First-principles data

Task: estimate the PBE result for Eu3O4Br (space group Cmcm).
Answer: formation energy -2.69 eV/atom
In experiments on Eu3O4Br (Cmcm), the formation enthalpy is -2500 kJ/mol, or -3.24 eV per atom (give or take 0.028, at 298 K, from vapour pressures by Knudsen effusion).

Task: estimate the r²SCAN result for Er2NiSb2 (space group P4/nmm, No. 129).
Answer: formation energy -1.05 eV/atom

Task: estimate the r²SCAN+rVV10 result for MnAlF5 (space group Cmcm, No. 63).
Answer: formation energy -3.46 eV/atom

Q: What does r²SCAN give for LuHfAsSe (space group R3m, No. 160)?
A: The formation energy is -1.40 eV/atom.